Calculated properties

At the GW (G0W0@LDA) level, tetragonal perovskite PbTiO₃ (-1% (001) biaxial strain) shows a calculated E_gap of 3.6 eV.
According to HSE06@PBE, orthorhombic NaHZnSiO₄ in P2₁2₁2₁ (+0.75% (100) biaxial strain) has a calculated E_gap of 5.4 eV.
At the MS2 level, cubic In₃GaP₄ in P-43m shows a calculated E_gap of 1.1 eV. Experimentally, In0.75Ga0.25P (P63mc) has a band gap of 1.6 eV (nanostructure, 10 K, photoluminescence assigned to band-to-band emission).
At the DFT-LDA level, trigonal In₃GaTe₂Se₂ in P3m1 (+0.5% [1-100] uniaxial strain) shows a calculated E_gap of 0.0 eV.
At the HSEsol level, Al2CO in F-43m shows a calculated E_gap of 0.6 eV.
According to DFT (PBEsol), cubic perovskite CsCdF3 in Pm-3m has a calculated E_gap of 3.2 eV.
According to DFT-LDA, TiSiC2 in P63mc (+1.5% uniaxial strain along [0001]) has a calculated E_gap of 1.1 eV.
According to PBE0@PBE, orthorhombic BaF2 in Pnma has a calculated E_gap of 9.8 eV. Measurements on BaF2 (cubic fluorite, Fm-3m) find a band gap of 11.0 eV.
According to HSE06 hybrid DFT, rhombohedral GaScCl₆ in R3 has a calculated E_gap of 4.7 eV.
According to rev-vdW-DF2, rhombohedral GeSi₁₃ in R3m has a calculated E_gap of 0.5 eV.
At the HSE06@PBE level, InI3 in P21/c (+3% biaxial strain in the (001) plane) shows a calculated E_gap of 3.1 eV. In experiments on InI3 (P21/c), the optical gap is 2.71 eV (from a Tauc plot for indirect transitions, at an unstated temperature, by diffuse reflectance, on a powder).
According to AM05, hexagonal LiCaGa in P-6m2 (in the unit cell of LiCaSn) has a calculated E_gap of 0.0 eV.